Within PBEsol, cadmium tin nitride (I-42d, no. 122) is found to have a lowest optical phonon at the zone centre (negative if imaginary) of 99.59 cm⁻¹.

intermetallic LiScAuAl (F-43m, no. 216) was studied in PET-MAD-S 1.6 (machine-learned potential), where its lowest optical phonon at the zone centre (negative if imaginary) equals 167.6 cm⁻¹.

Within PBEsol, intermetallic TaNbAg (P4/nmm, no. 129) is found to have an energy of formation of 0.1 eV/atom.

Within PBEsol, InAl5Sb6 (indium aluminum antimonide) (R3, no. 146) is found to have an elastic constant C33 of 105.5 GPa, an elastic constant C44 of 21.56 GPa, a Poisson's ratio (Hill average) of 0.280, a Vickers hardness (empirical estimate) of 4.034 GPa, a longitudinal speed of sound in a polycrystal of 4.403 km/s and a transverse speed of sound in a polycrystal of 2.435 km/s.

Within HISS, Ba3CaZn4Ge4 (barium calcium zinc germanide) (C2/m, no. 12) is found to have a calculated band gap of 0.0 eV.

Within r²SCAN, Ge3Si (P-4m2) is found to have a lattice constant a of 3.966 Å, a lattice constant c of 5.608 Å, a density of 4.630 g/cm³ and a mean distance to the nearest neighbour of 2.419 Å.

Within MACE-MPA-0 (machine-learned potential), MgCu2SnSSe3 (Cm, no. 8) is found to have a volume of 24 Å³/atom.

Cu2In4SbPSe4 (C222, no. 21) was studied in revTPSS (remark: doubtful: it includes the strain energy of another functional's geometry), where its energy of formation equals -0.2 eV/atom.

intermetallic BaAgSn (Imm2, no. 44) was studied in PBEsol (remark: doubtful), where its electron-phonon coupling constant λ equals 0.241 and its electrons' mean free path at 300 K equals 13.49 nm.

In3AlNP3 (Cm, no. 8) ([001]–[010] shear strain: +3.6%) was studied in HSE06, where its calculated band gap equals 0.2 eV.

Within WC, In2GeS (I-42d, no. 122) (remark: doubtful: it includes the strain energy of another functional's geometry) is found to have an energy of formation of -0.2 eV/atom.

Within HSE06, intermetallic Zr2PdNi3Al2 (P3m1, no. 156) is found to have a density of states within about 0.2 eV of the Fermi level of 0.533 states/eV per atom.

Ga2AlNAs2 (Cm, no. 8) was studied in MS-PBEl, where its density of states within about 0.2 eV of the Fermi level equals 0.020 states/eV per atom.

Within PBEsol, Ta2Si (I4/mcm) (remark: without LO-TO splitting) is found to have a top optical phonon of 438 cm-1.

InAlSb2 (indium aluminum antimonide) (Pmm2, no. 25) was studied in PBEsol, where its volume equals 32 Å³/atom.

Within r²SCAN, ZnBi2SnO6 (zinc bismuth tin oxide) (R3, no. 146) is found to have a lowest optical phonon at the zone centre (negative if imaginary) of 79.55 cm⁻¹, a mean electronic relative permittivity of 5.367, a long-wavelength refractive index (mean over directions) of 2.317 and a birefringence (extraordinary less ordinary index) of -0.073.

Within PBEsol, MgCdSe2 (P-4m2) (+0.75% biaxial strain in the (100) plane) (remark: without LO-TO splitting) is found to have a top optical phonon of 307 cm-1.

intermetallic Ti3Ir2CoAl3 (P-62m, no. 189) was studied in HSE06, where its volume equals 15 Å³/atom.

Within r²SCAN, Mn2SnSe4 (Cmmm) (on the lattice of Mn2SnS4) (remark: without LO-TO splitting) is found to have a top optical phonon of 251 cm-1.

Within LAK, zirconium germanate (I41/amd, no. 141) (remark: doubtful: it includes the strain energy of another functional's geometry) is found to have an energy of formation of -2.9 eV/atom.

lanthanum orthoantimonate (Cmmm, no. 65) was studied in LMBJ, where its mean electron mass equals 0.53 m_e.

BaSnTe2 (R-3m) was studied in r²SCAN, where its mean electron mass equals 0.23 m_e.

Within PBEsol, intermetallic Mg4Al (Immm, no. 71) is found to have an energy of formation of 0.0 eV/atom.

Experiment gives Lu2S3 (R-3c) a highest zone-centre phonon of 312 cm⁻¹ (doped, highest Raman peak). Within rVV10, lutetium sulfide (Pnma, no. 62) (same cell size and shape as Sb2S3) (remark: without LO-TO splitting) is found to have a top optical phonon of 296 cm-1.

Ga5NAs4 (I-4m2) was studied in r2SCAN+D4+SOC, where its mean electron mass equals 0.05 m_e.

PdSnSe2 (palladium tin selenide) (R-3m, no. 166) was studied in WC, where its energy of formation equals -0.3 eV/atom.

Within HSE06, CaTiSb2 (R3m) is found to have a volume of 26 Å³/atom.

K3WO3F3 (R3, no. 146) was studied in r2SCAN+D3(BJ), where its lowest optical phonon at the zone centre (negative if imaginary) equals 70.55 cm⁻¹, its mean electronic relative permittivity equals 2.377, its long-wavelength refractive index (mean over directions) equals 1.542 and its birefringence (extraordinary less ordinary index) equals -0.065.

Al3InS2Se4 (P1) was studied in r²SCAN, where its static permittivity equals 10.

Within PET-MAD-S 1.6 (machine-learned potential), SrCa2SSe2 (Immm) (-2.4% biaxial strain in the (001) plane) is found to have an energy relative to the unstrained cell of 10.37 meV/atom and a mean in-plane stress, positive in tension of -2.709 GPa.

SnPb3Ge2Si2 (C2) was studied in HSE06, where its calculated band gap equals 0.0 eV.

rock salt cadmium oxide (same cell size and shape as CaO) was studied in PBEsol, where its density of states within about 0.2 eV of the Fermi level equals 0.274 states/eV per atom and its mean Fermi velocity equals 2.282 10⁵ m/s.